DFT results

formula	space group	case	expt.	functional	result
Hf2Co17	R-3m	(11-20) surface	-	r²SCAN	surface energy γ 2.38 J m-2
Ga4SnO7	Pmn21	-	-	r²SCAN	elastic shear modulus 26 GPa; E 64 GPa
beta-AgGaO2	-	-	volume 13.59 Å³/atom (293 K, diffraction)	r²SCAN	volume 13.6 Å³/atom
Ho3Fe4Ge4	Immm	-	-	r²SCAN	density ρ 8.74 g/cc; formation energy ΔEcp relative to the most competing phases 38 meV atom⁻¹; electronic DOS g(EF) 0.53 per eV per atom